Benchmark for C5N6 (P3221)

Volume: experiment: 14.31 Å³/atom (150 K, diffraction) | calculated: r²SCAN+rVV10 13.77 Å³/atom; r2SCAN meta-GGA 15.03 Å³/atom